Simulation summary

ordered AlSb0.875As0.125 (space group No. 42)
functional: PBEsol+D3
theoretical band-gap energy: 1.02 eV

cubic CeO2
functional: HSE03
theoretical band-gap energy: 3.19 eV
lab value: band gap = 3.2 eV (fluorite, single crystal, UV-visible absorption)

MoGe (space group P213), (001) surface, 10.0 Å film
functional: PBEsol
theoretical band-gap energy: 0.00 eV

MgTa2O6 (space group P42/mnm)
functional: PBE0@PBE
theoretical band-gap energy: 5.44 eV
lab value: band gap = 4.28 eV (absorption edge in optical transmission)

Pb4SnSe5 (space group I4/mmm)
functional: PBEsol
theoretical band-gap energy: 0.00 eV

(10-10)-oriented wurtzite GaAs surface (space group No. 186), 3.5 Å film
functional: PBE
theoretical band-gap energy: 1.71 eV
lab value: GaAs (phase not stated): band gap = 1.42 eV (approximate, undoped)

(100)-oriented ordered In0.5Al0.5P surface (space group No. 115), 6.0 Å film
functional: LDA
theoretical band-gap energy: 0.44 eV
lab value: In0.5Al0.5P (alloy, F-43m): smallest direct gap = 2.69 eV (film, 5 K)

(11-20)-oriented ordered Cd0.5Hg0.5S surface (space group No. 160), 4.1 Å film
functional: PBEsol
theoretical band-gap energy: 1.62 eV

Sr3Ca5 (space group I4/mmm)
functional: BLYP
theoretical band-gap energy: 0.00 eV

ilmenite-type ZnSnO3 (space group No. 148)
functional: HSE06
theoretical band-gap energy: 2.98 eV
lab value: band gap = 3.7 eV (powder, optical absorption)

(111)-oriented antifluorite Be2B surface (space group No. 225), 15.8 Å film
functional: RPBE
theoretical band-gap energy: 0.00 eV

MgAl2O4 spinel (space group No. 227)
functional: r2SCAN
theoretical band-gap energy: 5.92 eV

(110)-oriented YScAs2 surface (space group No. 123), 5.6 Å film
functional: PBEsol
theoretical band-gap energy: 0.00 eV

Bi2InSbTe3Se3 (space group No. 8), nanosheet, 1 layer
functional: HSE06@PBE
theoretical band-gap energy: 1.21 eV

InAl2GaAs3Sb (space group No. 8)
functional: r2SCAN
theoretical band-gap energy: 0.97 eV

HfZrP2ICl, nanosheet
functional: r2SCAN
theoretical band-gap energy: 1.36 eV

LuOF (space group R-3m), (0001) surface, 18.6 Å film
functional: HSE06@PBE
theoretical band-gap energy: 6.19 eV

ilmenite-type AgBiO3
functional: HSEsol
theoretical band-gap energy: 0.00 eV
lab value: optical gap = 0.8 eV (diffuse reflectance)

Sn3MgO4, sheet
functional: HSE06@PBE
theoretical band-gap energy: 3.53 eV

(10-10)-oriented hexagonal Pd2Si surface, 22.4 Å film
functional: PBEsol
theoretical band-gap energy: 0.00 eV
lab value: bulk Pd2Si (P-62m): band gap = 0 eV (a metal, no gap)

Hf2ZrTiN4Br4 (space group No. 42), nanosheet, 2 layers
functional: SCAN
theoretical band-gap energy: 1.51 eV

(11-20)-oriented CuPt-type In0.5Ga0.5P surface, 8.1 Å film
functional: HSE06@PBE
theoretical band-gap energy: 2.04 eV
lab value: bulk In0.5Ga0.5P (R3m): band gap = 1.8 eV (spontaneously ordered sample, approximate value)

(110)-oriented TiVGe4 surface (space group No. 22), 4.3 Å film
functional: LDA
theoretical band-gap energy: 0.00 eV

(110)-oriented RuNiAl2 surface (space group No. 123), 8.4 Å film
functional: LDA
theoretical band-gap energy: 0.00 eV

(11-20)-oriented ScBC surface (space group No. 194), 8.7 Å film
functional: LDA
theoretical band-gap energy: 0.00 eV

(11-20)-oriented ilmenite MgSnO3 surface, 5.2 Å film
functional: r2SCAN+D3(BJ)
theoretical band-gap energy: 2.61 eV
lab value: MgSnO3 (phase not stated): optical gap = 3.38 eV (film, direct allowed, spray-deposited from 1:1 Mg:Sn solution, annealed at 500 C, Tauc plot)

MgGeTi2O6 (space group R3)
functional: rev-vdW-DF2
theoretical band-gap energy: 1.64 eV

(100)-oriented Co2NiSi6 surface (space group No. 71), 7.5 Å film
functional: WC
theoretical band-gap energy: 0.00 eV

2H-WS2 (space group No. 194), nanosheet, 5 layers
functional: HSE06@PBE
theoretical band-gap energy: 1.61 eV
lab value: WS2 (monolayer, P63/mmc): band gap = 2.41 eV (monolayer, 20 K, reflectance contrast spectroscopy)

ordered HgSe0.75S0.25 (space group No. 215)
functional: HSE06
theoretical band-gap energy: 0.15 eV

(100)-oriented Ga2AlP3 surface (space group No. 119), 3.9 Å film
functional: PBEsol+D3(BJ)
theoretical band-gap energy: 1.99 eV

HgTe (space group F-43m), (110) surface, 7.1 Å film
functional: HSEsol
theoretical band-gap energy: 1.29 eV
lab value: bulk HgTe (zincblende, F-43m): band gap = 0.0 eV (298 K, zero-gap, direct)